Computed values

When SrMgPtSi2 (F222) is calculated with HSE06, the volume is 19.3 Å³ per atom. When Cs2GeCl5Br (I4mm) is calculated with PBEsol, the volume is 30.4 Å³ per atom. We ran r²SCAN on Hf2TiAlC4 (Pmmm) and found that its volume is 11.4 Å³ per atom. We ran PBEsol on BaCdAg2Zn (F222, No. 22) (remark: doubtful: it relaxed to a cell whose proportions differ from the given one's by over 8%) and found that its volume is 24.1 Å³ per atom. When Ruddlesden-Popper Sr2TiO4 (I4/mmm) is calculated with rigid-ion Morse (force field), the volume is 13.8 Å³ per atom. In experiments on Sr2TiO4 (I4/mmm), the volume is 13.58 Å³/atom (diffraction). When NaAgPbSnCl6 (R3, No. 146) is calculated with LDA, the volume is 25.6 Å³ per atom. We ran r2SCAN+D3(BJ) on Zr6Zn4InSn (I4/mmm, No. 139) and found that its volume is 19.2 Å³ per atom. We ran PET-OMat-S (machine-learned potential) on Ni7Ge (Fm-3m, No. 225) and found that its volume is 11.1 Å³ per atom. When SrMgAl4 (Cmmm) is calculated with SevenNet-l3i5 (machine-learned potential), the volume is 22.3 Å³ per atom. We ran PBEsol on Zn4SeTe3 (Cmmm) and found that its volume is 21.6 Å³ per atom. We ran HSE06 on Li2TaNbO6 (Imm2, No. 44) and found that its volume is 12.3 Å³ per atom. When cubic BaMoO3 ((001) in-plane biaxial strain of +3.6%) is calculated with PBEsol, the volume is 13.6 Å³ per atom. We ran PET-OMAD-S (machine-learned potential) on BaNiO3 (barium nickelate) (P6_3mc, No. 186) (remark: doubtful) and found that its volume is 13.0 Å³ per atom. In experiments on it, the volume is 13.20 Å³/atom (diffraction). When ZrPdSn (F-43m) is calculated with PBEsol, the volume is 20.9 Å³ per atom. Experimentally, it has a volume of 21.05 Å³/atom (diffraction). When Ga2AlAsSe2S (Cm, No. 8) is calculated with HSE06, the volume is 24.3 Å³ per atom. We ran GFN1-xTB (tight binding) on V4NbC4 (I4/m, No. 87) and found that its volume is 9.3 Å³ per atom.